{"compound": "K₈(H₆TeO₆)(P₈O₂₄)·2H₂O", "space_group": "P-1", "method": "r2SCAN", "m*_DOS (electrons) [m₀]": 2.4, "N_C (300 K) [cm^-3]": 9.1e+19, "energy offset of the second conduction band from the first [eV]": 1.58, "density of states effective mass of holes [m₀]": 21, "N_V (300 K) [cm^-3]": 2.4e+21, "energy offset between the first and second valence bands [eV]": 0.00}
{"compound": "intermetallic Fe₂Co₃Ni₂", "space_group": "C2/m", "method": "r2SCAN", "g(E_F) [per eV per atom]": 0.71}
{"compound": "intermetallic Sc₆Ni₂Cu", "space_group": "Immm", "method": "r2SCAN", "Re ε_r at 633 nm wavelength": -2.7, "imaginary dielectric function ε_2(633 nm)": 18}
{"compound": "YSb2", "space_group": "Pnma", "method": "r²SCAN+rVV10", "N_4d(E_F) of Y in states/(eV·Y atom)": 0.52, "N_5s(E_F) of Sb in states/(eV·Sb atom)": 0.039, "N_5p(E_F) of Sb in states/(eV·Sb atom)": 0.49}
{"compound": "C₉H₄OF₄", "space_group": "P1", "method": "r²SCAN+rVV10", "single-crystal elastic constant C44 [GPa]": 10.6, "single-crystal elastic constant C55 [GPa]": 6.8, "single-crystal elastic constant C66 [GPa]": 9.4, "single-crystal elastic constant C14 [GPa]": -1.7, "single-crystal elastic constant C15 [GPa]": -1.2, "single-crystal elastic constant C16 [GPa]": 1.2}
{"compound": "Mg3CdTe4", "space_group": "P-43m", "method": "r²SCAN+rVV10", "single-crystal elastic constant C11 [GPa]": 49.9, "single-crystal elastic constant C12 [GPa]": 34.3, "single-crystal elastic constant C44 [GPa]": 18.8}
{"compound": "NaFePO4", "space_group": "Pnma", "method": "r²SCAN+U", "average net Bader charge per Na atom [e]": 0.89, "average net Bader charge per Fe atom [e]": 1.53, "average net Bader charge per P atom [e]": 3.87, "average net Bader charge per O atom [e]": -1.57}
{"compound": "Tl₃La₃NpS₈ (thallium lanthanum neptunium sulfide)", "space_group": "R-3m", "method": "HSE06", "calculated VBM–CBM gap [eV]": 2.03}
{"compound": "C₁₆H₁₆BrNO₃", "space_group": "P-1", "method": "r²SCAN+rVV10", "calculated VBM–CBM gap [eV]": 2.74}
{"compound": "KScIn₂Br₆ (potassium scandium indium bromide)", "space_group": "R-3", "method": "r²SCAN+rVV10", "energy offset between the first and second valence bands [eV]": 0.06}
{"compound": "C₅H₂N₄", "space_group": "Pca2₁", "method": "r²SCAN+rVV10", "V/N [Å^3/atom]": 11.7, "expt.": "volume 12.49 Å³/atom (295 K, diffraction)"}
{"compound": "CaHfF6", "space_group": "Cmme", "method": "r2SCAN", "principal EFG component V_zz at the Ca site [×10²¹ V/m²]": 2.19, "EFG asymmetry parameter η at the Ca site": 0.31, "magnitude of the Ca quadrupole coupling constant [MHz]": 2.16, "highest Ca NQR frequency [MHz]": 0.458, "principal EFG component V_zz at the Hf site [×10²¹ V/m²]": 23.8, "EFG asymmetry parameter η at the Hf site": 0.19}
{"compound": "Rb₂HgPdI₆ (rubidium mercury palladium iodide)", "space_group": "I4/mmm", "method": "r²SCAN+rVV10", "per-atom electron population of the occupied Rb(4p) states": 6.0, "DOS-weighted average of E − E_VBM over occupied Rb 4p states [eV]": -10.67, "per-atom electron population of the occupied Hg(5d) states": 9.9, "DOS-weighted average of E − E_VBM over occupied Hg 5d states [eV]": -6.73, "per-atom electron population of the occupied Pd(4d) states": 9.1, "DOS-weighted average of E − E_VBM over occupied Pd 4d states [eV]": -2.24}
{"compound": "intermetallic Zr₆FePd₂", "space_group": "P-62m", "method": "r2SCAN", "interband imaginary permittivity ε″ at 0.5 eV": 141, "interband imaginary permittivity ε″ at 0.75 eV": 78, "interband imaginary permittivity ε″ at 1 eV": 44, "interband imaginary permittivity ε″ at 1.25 eV": 37, "interband imaginary permittivity ε″ at 1.5 eV": 29, "interband imaginary permittivity ε″ at 2 eV": 22}
{"compound": "RbCu2SnCl8", "space_group": "P-1", "method": "r²SCAN+U+rVV10", "E_hull [meV/atom]": 47, "density ρ [g/cc]": 3.25, "energy of formation including the spin-orbit interaction [eV/atom]": -1.154}
{"compound": "intermetallic Sc₃MnCo₈", "space_group": "R3m", "method": "r2SCAN", "m(Mn) [Bohr magnetons]": 3.85}
{"compound": "intermetallic Sc₂PdGa₉", "space_group": "P4/mmm", "method": "r2SCAN", "lightness in the CIE L*a*b* color space": 87, "a* value": 0.00, "colour coordinate b*": 1, "chroma in the CIE L*a*b* colour space": 1}
{"compound": "intermetallic IrGa₂Al₆", "space_group": "P-62m", "method": "r2SCAN", "per-atom electron population of the occupied Ir(5d) states": 8.2, "occupied Ir 5d band center relative to the Fermi level [eV]": -3.71, "per-atom electron population of the occupied Ga(4s) states": 1.0, "occupied Ga 4s band center relative to the Fermi level [eV]": -6.53, "per-atom electron population of the occupied Ga(4p) states": 2.4, "occupied Ga 4p band center relative to the Fermi level [eV]": -3.48}
{"compound": "MgNiGe2", "space_group": "Cmcm", "method": "r2SCAN", "heat of formation [eV/atom]": -0.19}
{"compound": "Br5 Cl1 Pu1", "space_group": "Cm", "method": "r²SCAN+rVV10", "magnetic moment [Bohr magnetons per atom]": 0.00}
{"compound": "intermetallic CaMg₃Pd₂", "space_group": "P6/mmm", "method": "r2SCAN", "K_0 [GPa]": 60}
{"compound": "Ba4 I1 Sb1 Te2", "space_group": "P2/m", "method": "r²SCAN+rVV10", "electron mass parallel to the b-axis [m₀]": 0.28, "effective electron mass m*_e (∥ [101]) [m₀]": 0.29, "effective electron mass m*_e (∥ [10−1]) [m₀]": 1.5}
{"compound": "Ti2Te3", "space_group": "C2/m", "method": "r2SCAN", "Drude plasma energy ħΩ_p [eV]": 1.34, "Fermi velocity v_F (rms) [×10⁵ m/s]": 1.87, "λ × ρ_0 [×10⁻¹⁶ Ω m²]": 56.6, "lowest plasma frequency ω_p [eV]": 0.85, "Drude plasma energy (maximum over directions) [eV]": 1.80, "ρλ product along the best axis [×10⁻¹⁶ Ω m²]": 34.9}
{"compound": "LuNiF₆ (lutetium nickel fluoride)", "space_group": "C2/m", "method": "r²SCAN+U", "saturation magnetisation μ_0M_s [T]": 0.10}
{"compound": "intermetallic CaPd₂Pt", "space_group": "R-3m", "method": "r2SCAN", "average net Bader charge per Ca atom [e]": 1.42, "average net Bader charge per Pd atom [e]": -0.38, "average net Bader charge per Pt atom [e]": -0.66}
{"compound": "intermetallic Y₃PdCu₂", "space_group": "P4/mmm", "method": "r2SCAN", "minimum yttrium–copper bond distance d_min [angstrom]": 3.00, "minimum yttrium–palladium bond distance d_min [angstrom]": 3.02}
{"compound": "Ba2 Co2 La1 O8 Ta1", "space_group": "P2/m", "method": "HSE06", "calculated direct gap E_g^dir [eV]": 1.98, "calculated band-gap energy (incl. SOC) [eV]": 1.54}
{"compound": "C₆H₁₂N₄OS", "space_group": "P-1", "method": "r²SCAN+rVV10", "single-crystal elastic constant C24 [GPa]": 0.6, "single-crystal elastic constant C25 [GPa]": 0.0, "single-crystal elastic constant C26 [GPa]": -2.3, "single-crystal elastic constant C34 [GPa]": -2.2, "single-crystal elastic constant C35 [GPa]": -11.5, "single-crystal elastic constant C36 [GPa]": -3.1}
{"compound": "intermetallic La₃IrAg₂", "space_group": "Cmmm", "method": "r2SCAN", "g(E_F) [per eV per atom]": 0.83}
{"compound": "intermetallic MnCo₂", "space_group": "P-3m1", "method": "r2SCAN", "Drude plasma energy ħΩ_p [eV]": 6.20, "Fermi velocity v_F (rms) [×10⁵ m/s]": 5.46, "λ × ρ_0 [×10⁻¹⁶ Ω m²]": 8.86, "lowest plasma frequency ω_p [eV]": 6.17, "Drude plasma energy (maximum over directions) [eV]": 6.28, "ρλ product along the best axis [×10⁻¹⁶ Ω m²]": 8.85}
{"compound": "intermetallic Zr₂Nb₂Pd", "space_group": "I4/mmm", "method": "r2SCAN", "magnitude of the Nb quadrupole coupling constant [MHz]": 51.1, "highest Nb NQR frequency [MHz]": 8.51, "principal EFG component V_zz at the Pd site [×10²¹ V/m²]": -8.64, "EFG asymmetry parameter η at the Pd site": 0.00, "magnitude of the Pd quadrupole coupling constant [MHz]": 138, "highest Pd NQR frequency [MHz]": 41.4}
{"compound": "intermetallic LaScAgZn", "space_group": "F-43m", "method": "r2SCAN", "N_5d(E_F) of La in states/(eV·La atom)": 1.03, "N_4f(E_F) of La in states/(eV·La atom)": 0.12, "N_3d(E_F) of Sc in states/(eV·Sc atom)": 1.03, "N_4d(E_F) of Ag in states/(eV·Ag atom)": 0.084, "N_3d(E_F) of Zn in states/(eV·Zn atom)": 0.011}